Simulation summary

GGA-PBEsol gives tetragonal Co$_{2}$ZrH$_{4}$ (I4$_{1}$/a) a net magnetic moment of 0.3 μB per atom. GGA-PBE gives orthorhombic FeTeS (Pmn2$_{1}$) (+6.75% shear strain between [001] and [100]) an energy relative to the unstrained cell of 16.46 meV/atom and a shear stress of 4.402 GPa. GGA-PBEsol gives orthorhombic Pb$_{2}$Cs$_{2}$Br$_{5}$I (Cmmm) (+0.8% biaxial strain in the (010) plane) a lattice constant a of 11.86 Å, a lattice constant b of 12.17 Å, a lattice constant c of 5.896 Å, a density of 4.710 g/cm³, a mean distance to the nearest neighbour of 3.146 Å and a shortest distance from I to its first shell of neighbours of 3.125 Å. GGA-PBE predicts that monoclinic GaIn$_{5}$P$_{2}$Sb$_{4}$ (Cm) has a formation energy of -0.1 eV per atom. GGA-PBEsol gives cubic GeZrO$_{3}$ (Pm$\bar{3}$m) a shear modulus (Hill average) of 70.17 GPa, a Young's modulus (Hill average) of 185.2 GPa, an elastic constant C11 of 342.5 GPa, an elastic constant C12 of 85.45 GPa and an elastic constant C44 of 45.65 GPa. PW91 predicts that Rb2PtC2 (P-3m1) (remark: doubtful) has a hole mass (harmonic mean over directions) of 0.488 m_e. r²SCAN predicts that ZrNbNi2 (Pm) has a density of states within about 0.2 eV of the Fermi level of 0.995 states/eV per atom and a mean Fermi velocity of 1.979 10⁵ m/s. GGA-PBE gives cubic perovskite Rh$_{3}$YB (+4.5% biaxial strain in the (110) plane, other dimensions held) a density of states within about 0.2 eV of the Fermi level of 0.815 states/eV per atom, an energy relative to the unstrained cell of 69.35 meV/atom and a mean in-plane stress, positive in tension of 14.71 GPa. SevenNet-l3i5 (machine-learned potential) predicts that hexagonal Mo$_{2}$HfN$_{3}$ (P$\bar{6}$m2) has a volume of 11 Å³ per atom. rSCAN predicts that cubic SnCd$_{4}$SiO$_{8}$ (F$\bar{4}$3m) has a volume of 13 Å³ per atom. LDA predicts that chalcopyrite magnesium silicon nitride (-3.6% biaxial strain in the (001) plane) has a lowest optical phonon at the zone centre (negative if imaginary) of 303.9 cm⁻¹. PBE0@PBE gives trigonal SnBrI (P3m1) a theoretical band gap of 3.2 eV. LDA gives monoclinic ordered Sn$_{0.5}$Ge$_{0.5}$Se$_{2}$ (P2$_{1}$/c) (+1.6% uniaxial strain along [010], other dimensions held) an energy relative to the unstrained cell of 0.683 meV/atom and a uniaxial stress, positive in tension of 0.676 GPa. SevenNet-0 (machine-learned potential) predicts that 19H-silicon carbide has a volume of 10 Å³ per atom. Experiment gives it a volume of 10.34 Å³/atom (diffraction). PET-MAD-S 1.6 (machine-learned potential) predicts that antifluorite rubidium selenide (+1.6% biaxial strain in the (110) plane) has a volume of 44 Å³ per atom. Experimentally, unstrained Rb2Se (Fm-3m) has a volume of 42.97 Å³/atom (diffraction). PBE+D3(BJ) gives Nb4SSe7 (Pm) a mean distance from the Nb site to its 6 nearest neighbours of 2.579 Å.